Simulation summary

ordered Ga0.25Sc0.25In0.5N (Cm, no. 8), -1% isotropic strain within the (100) plane by HSE -> V/N 11 Å³ per atom
GaNi2Ca (R-3m, no. 166) by GGA-PBEsol -> V/N 17 Å³ per atom
VMoSe2Te2 (P-6m2) by r2SCAN+rVV10 -> V/N 23 Å³ per atom
PdPtNi2 (P4/mmm, no. 123) by EAM (force field) -> V/N 13 Å³ per atom
AgAlSnS4 (I-4) by MACE-MPA-0+D3(BJ) (machine-learned potential) -> V/N 23 Å³ per atom
Ti3Ta2CN4 (P3m1, no. 156) by AM05 -> V/N 10 Å³ per atom
InCuGeTe3Se (P1, no. 1) by r²SCAN -> V/N 30 Å³ per atom
SnHgCu2S4 (I-42m, no. 121), -1.5% isotropic strain within the (001) plane by r²SCAN -> V/N 21 Å³ per atom
ZnHgBeTe3 (Imm2, no. 44) by GGA-PBEsol -> V/N 28 Å³ per atom
Rb2SrCdAs2 (P-4m2) by PET-MAD-S 1.6 (machine-learned potential) -> V/N 34 Å³ per atom
CoRuVSi3 (R3m, no. 160) by r2SCAN+rVV10 -> V/N 14 Å³ per atom
BiLaNa2Te3S (Pm, no. 6) by GGA-PBEsol -> V/N 31 Å³ per atom
PbSr4Se5 (I4/m, no. 87) by MACE-MPA-0 (machine-learned potential) -> V/N 31 Å³ per atom
MgRbTeI (P3m1, no. 156) by GGA-PBEsol -> V/N 39 Å³ per atom
Be5MgS2Te4 (P3m1, no. 156) by r2SCAN+SOC -> V/N 21 Å³ per atom
PtTa3N (Pm-3m, no. 221) by SevenNet-0 (machine-learned potential) -> V/N 15 Å³ per atom
ordered Si0.5Ge0.25Sn0.25 (R3m, no. 160), at p = 2 GPa by GFN1-xTB (tight binding) -> V/N 24 Å³ per atom
Sr2MnO3 (Immm) by r²SCAN -> V/N 15 Å³ per atom
rock-salt NaCl by PET-OMAD-S (machine-learned potential) -> V/N 22 Å³ per atom [lab value: volume 22.43 Å³/atom (diffraction)]
IrSrGe2 (R-3m, no. 166), +0.75% isotropic strain within the (0001) plane by PET-OMAD-S (machine-learned potential) -> V/N 21 Å³ per atom
RbBrF2 (P6_3/mmc, no. 194) by PET-OMat-S (machine-learned potential) -> V/N 29 Å³ per atom
In3P2As (C222, no. 21) by GGA-PBEsol -> V/N 26 Å³ per atom
Sn2OH2 (C2/m, no. 12) by rVV10 -> V/N 17 Å³ per atom
Ge9C (R3m, no. 160), -1.6% uniaxial deformation along [0001] by PET-OMAD-S (machine-learned potential) -> V/N 20 Å³ per atom
ordered TaAs0.75P1.25 (P1, no. 1) by r²SCAN -> V/N 17 Å³ per atom
Ta6CN5 (Amm2) by HSE -> V/N 11 Å³ per atom
InZnSr4 (P4/mmm, no. 123) by HSE12s -> V/N 40 Å³ per atom
D022 Al3Hf (I4/mmm, no. 139) by optB88-vdW -> V/N 17 Å³ per atom
AlZr4C2Sb (P-6m2, no. 187) by mBEEF -> V/N 17 Å³ per atom
Sn2Ni (I4/mcm, no. 140) by r2SCAN+rVV10 -> V/N 18 Å³ per atom
ordered Cd0.75Hg0.25Se (R3m, no. 160) by PET-MAD-S 1.6 (machine-learned potential) -> V/N 29 Å³ per atom
PbSnPt2 (P-6m2, no. 187) by GGA-PBEsol -> V/N 21 Å³ per atom